Calculated properties

CaGa2Se2S2 [Cccm] by r²SCANh => theoretical Eg (direct) 3.42 eV, ρ 3.99 g cm⁻³, decomposition energy ΔEd (compound minus competing phases) 27 meV atom⁻¹
AgAl₄O₇ [C2/m, No. 12] by HSE06 => theoretical Eg (direct) 1.54 eV
BaSrAlTaO₆ [F4̄3m, No. 216] by HSEsol => theoretical Eg (direct) 5.22 eV, ρ 7.36 g cm⁻³, decomposition energy ΔEd (compound minus competing phases) 8 meV atom⁻¹
Li₂Mg₃ZrO₆ [Fddd, No. 70] by HSE06 => theoretical Eg (direct) 6.41 eV, theoretical SOC-corrected band gap 6.39 eV, ρ 3.92 g cm⁻³, decomposition energy ΔEd (compound minus competing phases) 35 meV atom⁻¹
Ga₂SiO₄ [Pna2₁, No. 33] by HSE06 => theoretical Eg (direct) 3.66 eV, theoretical SOC-corrected band gap 3.41 eV
Ba₂MgH₂S₂ [I4/mmm, No. 139] by HSE06 => theoretical Eg (direct) 3.60 eV, theoretical SOC-corrected band gap 3.39 eV, ρ 4.01 g cm⁻³, decomposition energy ΔEd (compound minus competing phases) 7 meV atom⁻¹
monoclinic Y₂WO₆ by HSE06 => theoretical Eg (direct) 4.89 eV, theoretical SOC-corrected band gap 4.81 eV
Y3AlO6 [P21/c] by HSE06 => theoretical Eg (direct) 6.53 eV
double perovskite Sr₂YTaO₆ by HSE06 => theoretical Eg (direct) 5.53 eV, theoretical SOC-corrected band gap 5.46 eV [lab value: optical gap = 4.7 eV (at room temperature, from the onset of optical absorption)]
GeSi [R-3m] by HSE06 => theoretical Eg (direct) 1.31 eV, theoretical SOC-corrected band gap 0.75 eV [lab value: Si0.5Ge0.5 (alloy, amorphous): optical gap = 1.45 eV (film, hydrogenated a-Si,Ge:H, about 50 at.% Ge, glow discharge, Tauc plot)]
NbS₃-I [P1̄, No. 2] by r²SCAN+rVV10 => theoretical Eg (direct) 0.77 eV [lab value: NbS3 (type II, P21/m): band gap = 0.38 eV (Peierls (CDW) gap 2Δ, below the Peierls transition, resistivity)]
KLi₂Zr₃Rh₂Pt₂Bi₃Te₂ [P4̄m2, No. 115] by HSE06 => theoretical Eg (direct) 0.07 eV
Hf₂Ni₂SnGe [P4̄m2, No. 115] by HSE06 => theoretical Eg (direct) 0.57 eV, theoretical SOC-corrected band gap 0.50 eV
Sc2Si2O7 [P-1] by HSE06 => theoretical Eg (direct) 5.97 eV
Cs₂Rb₃Sr₂Ta₂O₈F₃ [C2, No. 5] by HSE06 => theoretical Eg (direct) 5.06 eV
Hf2N2Po [P-4m2] by HSE06 => theoretical Eg (direct) 0.48 eV, theoretical SOC-corrected band gap 0.41 eV
NaGaSiO₄ [R3, No. 146] by HSE06 => theoretical Eg (direct) 5.94 eV, theoretical SOC-corrected band gap 5.92 eV
GaBAs₂ [Pna2₁, No. 33] by HSE06 => theoretical Eg (direct) 1.48 eV, theoretical SOC-corrected band gap 1.37 eV
BiIrSe [P2₁3, No. 198] by HSE06 => theoretical Eg (direct) 1.62 eV
Li2TiN2 [P-3m1] by HSE06 => theoretical Eg (direct) 2.61 eV
RbKCuVSe4 [C2] by HSE06 => theoretical Eg (direct) 1.87 eV
Mg₂Pa₂O₇ [Fd3̄m, No. 227] by HSE06 => theoretical Eg (direct) 4.11 eV
HgTiTeO₆ [P312, No. 149] by HSE06 => theoretical Eg (direct) 3.76 eV
CuBe3AlO5 [R3m] by PBEsol => theoretical Eg (direct) 2.36 eV